compound; space group; observed; theory; remark; result
tetragonal yttrium niobate; I4_1/a, tetragonal; YNbO4 (monoclinic fergusonite, C2/c): band gap 4.55 eV (powder, UV-vis diffuse reflectance); HSE06 hybrid DFT; -; calculated smallest direct gap 5.64 eV
Na(ClO4)Ne4; F-43m; -; PBE0; -; "calculated smallest direct gap 8.37 eV; ρ 2.04 g/cm³; energy relative to competing phases 93 meV per atom"
K2NaScSb2; Ibam; -; HSE06 hybrid DFT; -; calculated smallest direct gap 1.68 eV
CeFeO3 (cerium iron oxide); Pnma, orthorhombic; density 6.827 g/cm³ (perovskite, from unit-cell volume); HSE06 hybrid DFT; -; "calculated smallest direct gap 2.21 eV; ρ 6.76 g/cm³"
Rb2UPoO6; Fm-3m, cubic; -; HSE06 hybrid DFT; -; calculated smallest direct gap 3.04 eV
BaEr2Se4 (barium erbium selenide); Pnma, orthorhombic; -; HSEsol; 4f levels left out; calculated smallest direct gap 1.96 eV
NaLiS (sodium lithium sulfide); P4/nmm, tetragonal; -; HSEsol; -; "calculated smallest direct gap 4.22 eV; ρ 2.01 g/cm³; energy relative to competing phases -15 meV per atom"
KAlTe2 (potassium aluminum telluride); I-42d, tetragonal; -; HSEsol; -; "calculated smallest direct gap 2.99 eV; ρ 3.78 g/cm³"